Simulation summary

Formula, Space group, System, Method, Conduction band minimum below the vacuum level [eV], expt.
zinc-blende Si₀.₅Ge₀.₅, -, "(110) facet, 11.7 Å film, hydrogen-capped", PBE0@PBE, 2.93, -
Rb4PCl, Pmn21, "(100) surface, 8.0 Å film", DFT (PBE), 0.77, -
disilicon dinitride oxide (Si₂N₂O), -, "(110)-cut slab, about 9 Å thick, with As for the outermost N", PW91, 4.58, -
monoclinic gallium oxide, -, "(100) facet, 11.9 Å film", r2SCAN meta-GGA, 4.46, "electron affinity 4 eV (single crystal, (100) face, photoemission spectroscopy)"